Simulation summary

formula  space group  case  lab value  functional  remark  result
rock-salt CsCl  Fm-3m  -  CsCl (Pm-3m): static permittivity 6.68 (4.2 K)  DFT (PBEsol)  -  static k value 6.1
orthorhombic La2PtCu3  Fmmm  -  -  DFT (r2SCAN)  -  electronic density of states near the Fermi level (within about 0.4 eV) 0.601 states/eV per atom
orthorhombic YGe2NbO6(010) surface  Amm2  12.4 Å thick  -  HISS  -  calculated band gap Eg 4.20 eV
hexagonal In9Ga3SbSe11  P-62m  middle pair  -  rVV10  -  E(pair) − E(isolated defects) -0.134 eV
monoclinic ScBi2SbTe6  Pm  isolated sheet, 1-layer  -  DFT-LDA  doubtful: it includes the strain energy of another functional's geometry  formation energy per atom -0.37 eV per atom
Mg2ScTiRh2Pt2  P-42m  -  -  PET-OMAD-S (machine-learned potential)  -  atomic volume 15.2 Å³/atom
monoclinic Rb2PbSn2Se4  C2/m  -  -  DFT (r2SCAN)  -  calculated band gap Eg 0.94 eV
trigonal ordered Sc0.5Al0.5N(11-20) surface  P3m1  8.3 Å thick  -  SCAN  -  electron affinity (EA) 1.94 eV
tetragonal Ru2Al3  I4/mmm  point defect Nb_{Ru}, site fraction 1/10  -  mBEEF  -  electronic density of states near the Fermi level (within about 0.4 eV) 0.284 states/eV per atom
rhombohedral MgHfAs2(10-10) surface  R-3m  5.5 Å thick  -  TM  -  electron affinity (EA) 3.96 eV
Mg2Ir3Zn3  Amm2  -  -  DFT (PBEsol)  without LO-TO splitting  maximum zone-center phonon frequency (no LO-TO splitting) 355 1/cm
monoclinic Cs2PbBr4  C2/m  -  -  PET-OMAD-S (machine-learned potential)  without LO-TO splitting  maximum zone-center phonon frequency (no LO-TO splitting) 123 1/cm
hexagonal TaCrGaC  P-6m2  neutral point defect V_{Cr}, 32 atoms/cell  -  DFT (PBEsol)  -  electronic density of states near the Fermi level (within about 0.4 eV) 0.559 states/eV per atom; total spin magnetic moment of the cell 0.000 Bohr magnetons; highest spin moment of any atom 0.000 Bohr magnetons
orthorhombic ordered Zr0.5Ti0.5GeO4(100) surface  Cmm2  9.6 Å thick  -  DFT (r2SCAN)  -  ionisation energy 7.57 eV
tetragonal La2O  P4/mmm  point defect N_{O}, site fraction 1/8  -  BEEF-vdW  -  electronic density of states near the Fermi level (within about 0.4 eV) 0.955 states/eV per atom
monoclinic ordered CuSnP1.5Sb0.5  C2  -  -  DFT (r2SCAN)  -  mean bond length at the P site for 2-fold coordination 2.265 Å
MgPt6Bi  P4/mmm  neutral Mg interstitial, 32-atom cell, from the pure elements  -  r2SCAN+SOC  doubtful: it includes the strain energy of another functional's geometry  E_form 2.47 eV
α-Pt2Si  -  point defect Co_{Pt}, site fraction 1/16  -  rev-vdW-DF2  doubtful: it includes the strain energy of another functional's geometry  substitutional energy 0.58 eV
tetragonal ordered Mg2.5Zn0.5Ga2  P4/mmm  -  -  r2SCAN+SOC  doubtful: it includes the strain energy of another functional's geometry  formation energy per atom -0.10 eV per atom
Y6AsN2S2  C2/m  (110) surface, 5.3 Å film  -  r2SCAN+D3(BJ)  -  work function 2.97 eV
Ga2Al3N5  Imm2  Cd substituting for Ga, 1 in 10  -  r2SCAN+D3(BJ)-ATM  -  total spin magnetic moment of the cell 1 Bohr magnetons; highest spin moment of any atom 0.276 Bohr magnetons
monoclinic Ti2Cr2C3(001) surface  C2/m  14.4 Å thick  -  DFT-LDA  doubtful: the result may owe much to the strain of another method's geometry  work function 3.79 eV
monoclinic Ba2Ag2S2Se(001) surface  C2/m  5.9 Å thick  -  DFT (r2SCAN)  -  electron affinity (EA) 2.31 eV
monoclinic CsGaSe2  C2/c  point defect Sn_{Ga}, site fraction 1/8  -  DFT (r2SCAN)  -  a 7.800 Å; cell length b 12.61 Å; c lattice constant 6.296 Å; average distance from the impurity site to the 4 nearest atoms 2.685 Å; change in average atomic volume 2.169 %